DFT results

We ran DFT (r2SCAN) on zinc bisulfate (space group P2_1/c, no. 14) and found that its mean phonon frequency (Zn) is 161 cm-1, its mean phonon frequency (H) is 1618 cm-1, its mean phonon frequency (S) is 685 cm-1 and its mean phonon frequency (O) is 513 cm-1.

We ran DFT (r2SCAN) on Ho2SiO4Se (space group Pbcm, no. 57) and found that its mean phonon frequency (Ho) is 123 cm-1, its mean phonon frequency (Si) is 591 cm-1, its mean phonon frequency (O) is 493 cm-1 and its mean phonon frequency (Se) is 142 cm-1.

We ran DFT (r2SCAN) on zinc selenate (space group Cmcm, no. 63) and found that its mean phonon frequency (Zn) is 159 cm-1, its mean phonon frequency (Se) is 341 cm-1 and its mean phonon frequency (O) is 458 cm-1.

When GeAsSe (space group C2/m, no. 12) is calculated with r2SCAN+rVV10, the mean phonon frequency (Ge) is 192 cm-1, the mean phonon frequency (As) is 163 cm-1 and the mean phonon frequency (Se) is 139 cm-1.

We ran DFT (r2SCAN) on Mg6ZrO8 (space group Fm-3m) and found that its mean phonon frequency (Mg) is 311 cm-1, its mean phonon frequency (Zr) is 253 cm-1 and its mean phonon frequency (O) is 429 cm-1.

When Ba2Ru3O10 (space group C2/m, no. 12) is calculated with DFT (r2SCAN), the mean phonon frequency is 341 cm-1, the Debye temperature of the mean phonon frequency is 653 K, the widest phonon gap is 34 cm-1, the zero point energy is 63.3 meV/atom and the isochoric specific heat at 298 K is 0.394 J/(g K).

We ran DFT (r2SCAN) on MgPdF6 (space group R-3, no. 148) and found that its mean phonon frequency (Mg) is 321 cm-1, its mean phonon frequency (Pd) is 283 cm-1 and its mean phonon frequency (F) is 333 cm-1.

We ran DFT (r2SCAN) on BaPd2S4 (space group P21/m) and found that its mean phonon frequency (Ba) is 74 cm-1, its mean phonon frequency (Pd) is 153 cm-1 and its mean phonon frequency (S) is 265 cm-1.

We ran r2SCAN+U on Ba2MnIrO6 (space group Fm-3m) and found that its mean phonon frequency is 265 cm-1, its Debye temperature of the mean phonon frequency is 508 K, its widest phonon gap is 111 cm-1, its zero point energy is 49.2 meV/atom and its isochoric specific heat at 298 K is 0.342 J/(g K).

We ran DFT (r2SCAN) on calcium iridate (space group Cmcm, no. 63) and found that its mean phonon frequency is 353 cm-1, its Debye temperature of the mean phonon frequency is 677 K, its widest phonon gap is 38 cm-1, its zero point energy is 65.6 meV/atom and its isochoric specific heat at 298 K is 0.343 J/(g K). In the lab, it shows a Debye temperature of 433 K (polycrystal, calorimetric, Cp/T against T^2 below 14 K).

We ran DFT (r2SCAN) on Ba2MnZn2As2O2 (space group I4/mmm, no. 139) and found that its mean phonon frequency (Ba) is 101 cm-1, its mean phonon frequency (Mn) is 181 cm-1, its mean phonon frequency (Zn) is 128 cm-1, its mean phonon frequency (As) is 151 cm-1 and its mean phonon frequency (O) is 291 cm-1.

We ran DFT (r2SCAN) on TiNi2Cu (space group Pmmn, no. 59) and found that its mean phonon frequency (Ti) is 226 cm-1, its mean phonon frequency (Ni) is 190 cm-1 and its mean phonon frequency (Cu) is 188 cm-1.

When La2MoO6 (space group I4_1/acd, no. 142) is calculated with DFT (r2SCAN), the mean phonon frequency (La) is 140 cm-1, the mean phonon frequency (Mo) is 277 cm-1 and the mean phonon frequency (O) is 406 cm-1.

We ran DFT (r2SCAN) on BiRuO4 (space group C2/c, no. 15) and found that its mean phonon frequency (Bi) is 102 cm-1, its mean phonon frequency (Ru) is 250 cm-1 and its mean phonon frequency (O) is 418 cm-1.

We ran r2SCAN+rVV10 on C4H14F2N2O10P2U2 (space group P-1, no. 2) and found that its mean phonon frequency (N) is 783 cm-1, its mean phonon frequency (H) is 1716 cm-1, its mean phonon frequency (U) is 146 cm-1, its mean phonon frequency (C) is 840 cm-1, its mean phonon frequency (P) is 579 cm-1 and its mean phonon frequency (O) is 446 cm-1.

When Ti2GeSi (space group P2_1/m, no. 11) is calculated with DFT (r2SCAN), the mean phonon frequency is 253 cm-1, the Debye temperature of the mean phonon frequency is 486 K, the widest phonon gap is 21 cm-1, the zero point energy is 47.1 meV/atom and the isochoric specific heat at 298 K is 0.444 J/(g K).

We ran r2SCAN+U on LiFeSi2O6 (space group P2_1/c, no. 14) and found that its mean phonon frequency (Li) is 324 cm-1, its mean phonon frequency (Fe) is 256 cm-1, its mean phonon frequency (Si) is 590 cm-1 and its mean phonon frequency (O) is 512 cm-1.

When Hf3Ni20B6 (space group Fm-3m) is calculated with DFT (r2SCAN), the mean phonon frequency (Hf) is 128 cm-1, the mean phonon frequency (Ni) is 215 cm-1 and the mean phonon frequency (B) is 484 cm-1.

When RbCr3S5 (space group C2/m, no. 12) is calculated with DFT (r2SCAN), the mean phonon frequency (Rb) is 80 cm-1, the mean phonon frequency (Cr) is 229 cm-1 and the mean phonon frequency (S) is 263 cm-1.

We ran DFT (r2SCAN) on MgCdS2 (space group Cm, no. 8) and found that its mean phonon frequency (Mg) is 259 cm-1, its mean phonon frequency (Cd) is 99 cm-1 and its mean phonon frequency (S) is 243 cm-1.

When plumbic oxide (space group Pnma, no. 62) is calculated with DFT (r2SCAN), the mean phonon frequency is 301 cm-1, the Debye temperature of the mean phonon frequency is 577 K, the widest phonon gap is 31 cm-1, the zero point energy is 56.0 meV/atom and the isochoric specific heat at 298 K is 0.255 J/(g K).

We ran DFT (r2SCAN) on NaBiO2 (space group C2/c) and found that its mean phonon frequency (Na) is 170 cm-1, its mean phonon frequency (Bi) is 108 cm-1 and its mean phonon frequency (O) is 337 cm-1.

When Ge3AsP2 (space group C2/m, no. 12) is calculated with r2SCAN+rVV10, the mean phonon frequency (Ge) is 193 cm-1, the mean phonon frequency (As) is 168 cm-1 and the mean phonon frequency (P) is 286 cm-1.

We ran r2SCAN+rVV10 on KNdTe2 (space group R-3m, no. 166) and found that its mean phonon frequency (K) is 113 cm-1, its mean phonon frequency (Nd) is 97 cm-1 and its mean phonon frequency (Te) is 93 cm-1.

When NiMn4O8 (space group C2/m, no. 12) is calculated with r2SCAN+U, the mean phonon frequency (Ni) is 212 cm-1, the mean phonon frequency (Mn) is 309 cm-1 and the mean phonon frequency (O) is 477 cm-1.

We ran r2SCAN+rVV10 on Cu2Ga2Te3S (space group C2) and found that its mean phonon frequency (Cu) is 126 cm-1, its mean phonon frequency (Ga) is 166 cm-1, its mean phonon frequency (Te) is 122 cm-1 and its mean phonon frequency (S) is 267 cm-1.

When GdOs2CP (space group Cmcm, no. 63) is calculated with DFT (r2SCAN), the mean phonon frequency (Gd) is 118 cm-1, the mean phonon frequency (Os) is 139 cm-1, the mean phonon frequency (C) is 609 cm-1 and the mean phonon frequency (P) is 320 cm-1.

When rhombohedral samarium oxide fluoride is calculated with DFT (r2SCAN), the mean phonon frequency (Sm) is 148 cm-1, the mean phonon frequency (O) is 420 cm-1 and the mean phonon frequency (F) is 276 cm-1.

We ran DFT (r2SCAN) on defect chalcopyrite mercury gallium sulfide (space group I-4, no. 82) and found that its mean phonon frequency (Hg) is 59 cm-1, its mean phonon frequency (Ga) is 181 cm-1 and its mean phonon frequency (S) is 259 cm-1.

When lanthanum orthovanadate (space group P2_1/c, no. 14) is calculated with DFT (r2SCAN), the mean phonon frequency (La) is 122 cm-1, the mean phonon frequency (V) is 424 cm-1 and the mean phonon frequency (O) is 419 cm-1.

When BaLaCuO4 (space group I4mm, no. 107) is calculated with DFT (r2SCAN), the mean phonon frequency (Ba) is 123 cm-1, the mean phonon frequency (La) is 129 cm-1, the mean phonon frequency (Cu) is 247 cm-1 and the mean phonon frequency (O) is 337 cm-1.

We ran DFT (r2SCAN) on CaPt5 (space group P6/mmm, no. 191) and found that its mean phonon frequency (Ca) is 138 cm-1 and its mean phonon frequency (Pt) is 119 cm-1.